## Mg3Sc2Os in P4/mmm
DFT-PBEsol results
remark: without LO-TO splitting
ω_max(Γ): 303 1/cm

## Mg2Zr2Zn in I4/mmm
DFT-HSE06 results
remark: without LO-TO splitting
ω_max(Γ): 257 1/cm

## AgSeO3 in P-1
r2SCAN+D3(BJ) results
remark: doubtful: it relaxed to a cell whose proportions differ from the given one's by over 8%
mean atomic volume: 16.0 Å^3/atom

## SbS2 in C2/m
r2SCAN+D3(BJ) results
mean nearest-neighbor distance d_NN(S): 2.267 angstrom

## Y2SiSe in P4/mmm
DFT-r2SCAN results
softest optical mode frequency at q = 0 (negative if unstable): 101.9 1/cm

## NaLaTe2 in R-3m
DFT-PBEsol results
electron effective mass: 0.47 mₑ

## Fe2CoGe in P4/mmm, -1% equibiaxial strain in (100)
DFT-r2SCAN results
unit cell dimension c: 3.720 angstrom
theoretical density: 8.321 g/cc
mean nearest-neighbor separation: 2.555 angstrom
shortest Fe–neighbor distance in the first coordination shell: 2.555 angstrom
first-shell Fe bond distance (max.): 2.606 angstrom
strain component in the direction normal to (100): 1.154 %

## KAgTe in P-6m2
DFT-PBEsol results
remark: doubtful: the gap is so narrow that the bands may be inverted
electron effective mass: 0.06 mₑ

## HfNb in Fd-3m
BEEF-vdW results
mean atomic volume: 20.1 Å^3/atom

## CdZnPb2Bi4 in I-4
PET-OMAD-S (machine-learned potential) results
bulk elastic modulus: 35 GPa

## Al5InSbAs5 in Cm
DFT-PBEsol results
VRH shear modulus G: 30.83 GPa
polycrystalline Young's modulus (Hill): 78.88 GPa
maximum zone-centre phonon frequency ω_max of the modelled cell: 372.1 1/cm
mixing energy relative to In6SbAs5 and Al6SbAs5 in the Cm structure: 6.036 meV per atom
ν_H: 0.279
H_V (empirical estimate): 4.656 GPa

## CsK4H5 in C2/m, -0.5% biaxial strain in the (001) plane
DFT-PBEsol results
softest optical mode frequency at q = 0 (negative if unstable): 46.39 1/cm
⟨ε_∞⟩: 2.983
n_∞ (orientational average): 1.727

## γ-TiCu in P4/nmm, +1.5% biaxial strain in the (110) plane
optB88-vdW results
mean atomic volume: 14.5 Å^3/atom
experiment: unstrained TiCu (P4/nmm): volume 14.22 Å³/atom (diffraction)

## Hf3Pt2 in P-3m1
DFT-r2SCAN results
remark: doubtful
mean atomic volume: 21.0 Å^3/atom

## LaHfPt2Ge2 in P-3m1
DFT (LDA) results
D(E) averaged from about 0.2 eV below to about 0.2 eV above E_F: 0.466 states/eV per atom

## K4IBrCl2F4 in Amm2, -4.5% biaxial strain in the (001) plane
rev-vdW-DF2 results
total energy per atom referenced to zero strain: 14.31 meV per atom
average of the two in-plane principal stresses (tension taken as positive): -2.023 GPa

## TlLiZn3O4 in Cm
DFT-PBEsol results
remark: without LO-TO splitting
ω_max(Γ): 605 1/cm

## PtS6F2 in C2/m
rVV10 results
softest optical mode frequency at q = 0 (negative if unstable): 49.86 1/cm

## Na2H2ClF3 in Pm, +4.5% equibiaxial strain in (001)
HSE06+BSE results
exciton binding energy (lowest direct state): 1.621 eV
energy of the first bright exciton: 4.649 eV
refractive index at 589 nm including excitonic effects: 1.467

## Ba2SrCaSe4 in P2/m, on the lattice of Ba2SrCaTe4
DFT-PBEsol results
calculated smallest direct gap: 2.122 eV

## Ti3S4Se2 in P3m1, fixed Hf3S4Se2 cell
HSE06+D3(BJ) results
calculated bandgap energy: 0.71 eV

## BeInAlS4 in I-4
DFT-r2SCAN results
maximum zone-centre phonon frequency ω_max of the modelled cell: 529.5 1/cm

## RbGeP in R3m
PET-OMAD-S (machine-learned potential) results
mean atomic volume: 26.3 Å^3/atom

## Zn2SeCl2 in P-3m1
rVV10 results
VRH shear modulus G: 16.15 GPa
polycrystalline Young's modulus (Hill): 42.07 GPa
elastic stiffness c11: 87.35 GPa
elastic stiffness c12: 35.82 GPa
elastic stiffness c13: 15.17 GPa